Bi2O2BrI (P4mm, no. 99), freestanding sheet, 1 layer by MACE-MPA-0 (machine-learned potential) (remark: doubtful: it includes the strain energy of another functional's geometry) → energy of formation -1.24 eV/atom
Cd2SPo (I-42d), (110) surface, 4.4 Å film by HSEsol → theoretical band gap 2.60 eV
BaZnTiSe4 (P4/nbm, no. 125), (100) surface, 16.3 Å film by r2SCAN → electron affinity 4.13 eV
Co2HfSi2 (I4/mmm, no. 139), Y_Hf center, 1 in 5 by PBEsol → density of states within about 0.4 eV of the Fermi level 0.564 states/eV per atom
CrGeO4 (I41md, no. 109), neutral V_Ge center, 36-atom cell by r2SCAN → density of states within about 0.4 eV of the Fermi level 0.160 states/eV per atom, spin polarisation near the Fermi level 94.98 %, net spin moment of the cell 8 μB, largest spin moment on one atom 1.953 μB
Ta3W2 (I4/mmm, no. 139), neutral V_Ta center (8-fold site), 25-atom cell by r2SCAN → mean outward shift of the defect site's first shell of neighbours -0.066 Å, largest shift of a host atom 0.067 Å
WSnS4 (Pmmn), sheet, 2 layers by optB86b-vdW → density of states within about 0.2 eV of the Fermi level 0.335 states/eV per atom
HFeO2 (P1), neutral O vacancy (site 4 of 4), 32-atom cell, from the pure elements by optB88-vdW (remark: doubtful: it includes the strain energy of another functional's geometry) → defect formation energy 3.85 eV
MnFeB3 (Cmcm, no. 63), (001) surface, 10.3 Å film by r²SCAN+rVV10 → density of states within about 0.2 eV of the Fermi level 0.341 states/eV per atom, spin polarisation near the Fermi level -27.43 %, largest spin moment on one atom 2.963 μB
ordered Zr2.5Ti2.5Ge3 (Amm2, no. 38), Al_Ge center (site 1 of 4), 1 in 12 by BEEF-vdW → density of states within about 0.4 eV of the Fermi level 0.664 states/eV per atom
Nb4AlC3 (P63/mmc), Li substituting for Nb (3-fold site), 12.5% Li by HSE06 → density of states within about 0.4 eV of the Fermi level 0.250 states/eV per atom
Sc2Ge2Se5 (Cm, no. 8), (010) surface, 5.5 Å film by LDA → electron affinity 3.73 eV
Cr2Fe5 (I4/mmm, no. 139), (001) surface, 9.6 Å film by PBEsol → net moment 1.98 μB/atom
Cu4Ga3AlO8 (P2/m), neutral Ga vacancy (site 1 of 3), 32-atom cell, from the pure elements by r²SCAN+D3(BJ) → defect formation energy 7.27 eV
Ti4Mo3 (R-3m) by PBEsol → density of states within about 0.2 eV of the Fermi level 1.654 states/eV per atom, shear modulus (Hill average) 41.25 GPa, Young's modulus (Hill average) 114.8 GPa, elastic constant C11 233.9 GPa, elastic constant C12 160.5 GPa, elastic constant C13 147.9 GPa
MgScAu2Si2 (Amm2, no. 38), Al_Si center, 1 in 8 by HSE12 → density of states within about 0.4 eV of the Fermi level 0.265 states/eV per atom
V2CrS6 (C2/m, no. 12), freestanding sheet, 1 layer by HSE06+D3(BJ) → density of states within about 0.2 eV of the Fermi level 0.178 states/eV per atom, spin polarisation near the Fermi level 56.50 %, largest spin moment on one atom 2.776 μB
Cu2CdSiSe3Te (Cm), (010) surface, 8.2 Å film by HSE06 → theoretical smallest direct gap 2.281 eV
SiC2N4 (Pn-3m), Au substituting for Si, 1 in 8 by r2SCAN → net spin moment of the cell 3 μB, largest spin moment on one atom 0.769 μB
TaNb6Mo2 (C2/m, no. 12) by HSE06 → density of states within about 0.2 eV of the Fermi level 0.913 states/eV per atom
HfAgZn (P4/nmm, no. 129) by SevenNet-0 (machine-learned potential) (remark: doubtful: it relaxed to a cell whose proportions differ from the given one's by over 8%) → bulk modulus 98 GPa
ScRhTe (F-43m, no. 216), Pt_Rh center, 1 in 8 by AM05 → theoretical widest gap near the Fermi level 0.265 eV, theoretical gap between filled and empty levels 0.000 eV
Sc2InGaN4 (Pmmm, no. 47), neutral Li_i center, 32-atom cell, from the pure elements by LDA (remark: doubtful: it includes the strain energy of another functional's geometry) → defect formation energy 1.16 eV
Ga2TeS (Cm), Hg substituting for Ga (site 1 of 6), 1 in 18 by r²SCAN+D3(BJ) → substitution energy 1.63 eV
HfVSnS6 (Cm, no. 8), freestanding sheet, 1 layer by r²SCAN+rVV10 → electron affinity 6.12 eV
NbFeCo4 (F-43m), neutral Co vacancy, 24-atom cell by PBEsol → mean outward shift of the defect site's first shell of neighbours -0.116 Å, largest shift of a host atom 0.132 Å
rock-salt SnSe (Fm-3m), (110) surface, 12.6 Å film by revTPSS → electron affinity 3.98 eV; vs measured: SnSe (orthorhombic (GeS-type, Pnma)): electron affinity = 4.03 eV ((100) face, photoemission plus optical absorption)
BaCu2In (R-3m), neutral O interstitial, 32-atom cell, from the pure elements by PBEsol → defect formation energy -3.67 eV
Ru2Al3 (I4/mmm, no. 139), As_Al center (next to 9 Al and 5 Ru), 1 in 27 by vdW-DF-cx → density of states within about 0.4 eV of the Fermi level 0.315 states/eV per atom
Sc4STe5 (C2/m) by r2SCAN → energy of formation -1.48 eV/atom
Sr2CuO3 (Immm), Mg substituting for Cu, 1 in 5 by PBEsol → density of states within about 0.4 eV of the Fermi level 0.129 states/eV per atom
CaRhBi (Pnma), (100) surface, 14.6 Å film by r2SCAN → density of states within about 0.2 eV of the Fermi level 0.514 states/eV per atom